DFT results

* AgCsTe in P-6m2: DFT (r2SCAN) mean atomic volume 38 Å³/atom
* Pb₃CdSe₃Te in R3m: DFT (PBEsol) mean atomic volume 31 Å³/atom
* VTe2 in R3m: r2SCAN+D3(BJ) mean atomic volume 26 Å³/atom; vs observed: VTe2 (C2/m): volume = 24.47 Å³/atom (diffraction)
* Ga4AlAs2Bi3 in Imm2: DFT (r2SCAN) mean atomic volume 28 Å³/atom
* Zn₄CuHf in P6/mmm: MACE-MPA-0 (machine-learned potential) mean atomic volume 15 Å³/atom
* Sc₃La₂P₄As in Imm2, +2.4% (010) biaxial strain: CHGNet 0.3.0 (machine-learned potential) mean atomic volume 24 Å³/atom
* ordered GeS₀.₂₅Se₀.₇₅ in R-3m: r2SCAN50+SOC mean atomic volume 21 Å³/atom
* CrB-type yttrium monosilicide in Cmcm: OFR2 mean atomic volume 21 Å³/atom
* Rh₂Ir₃La in P6/mmm: PET-OMat-S (machine-learned potential) mean atomic volume 18 Å³/atom
* Al₃In₂As₂Sb₃ in R3m, -1.5% (0001) biaxial strain: DFT (r2SCAN) mean atomic volume 28 Å³/atom
* AlIn₂As₃ in P-3m1: PET-MAD-S 1.6 (machine-learned potential) mean atomic volume 21 Å³/atom
* Al₂AgSc₃ in P4/mmm: SevenNet-l3i5 (machine-learned potential) mean atomic volume 20 Å³/atom
* CoCuSn8 in C222: DFT (r2SCAN) mean atomic volume 23 Å³/atom
* Al₂In₄AsPSb₄ in C2, at 1 GPa: SevenNet-l3i5 (machine-learned potential) mean atomic volume 31 Å³/atom
* AlCoVLi in F-43m: hybrid DFT (HSE06) mean atomic volume 12 Å³/atom
* Al₅CoLa in P4/mmm, at 1.5 GPa: MACE-MPA-0 (machine-learned potential) mean atomic volume 18 Å³/atom
* AgLi2AsS4 in I-42m: DFT (PBEsol) mean atomic volume 20 Å³/atom
* GaCuPtLa in R3m: DFT (r2SCAN) mean atomic volume 20 Å³/atom
* Be₅MgS₂Te₄ in P3m1, +1.5% axial strain in the [0001] direction: PBEsol+D3(BJ) mean atomic volume 20 Å³/atom
* Ni3Al in Fm-3m: hybrid DFT (HSE06) mean atomic volume 11 Å³/atom
* Al₇AuLa₂ in P4mm: DFT-LDA mean atomic volume 20 Å³/atom
* BeInAlSe4 in I-4: DFT (r2SCAN) mean atomic volume 24 Å³/atom
* ZnAlNO in Pmc21: DFT (PBEsol) mean atomic volume 11 Å³/atom
* AlMoB₄ in P6/mmm: MS-PBEl mean atomic volume 9 Å³/atom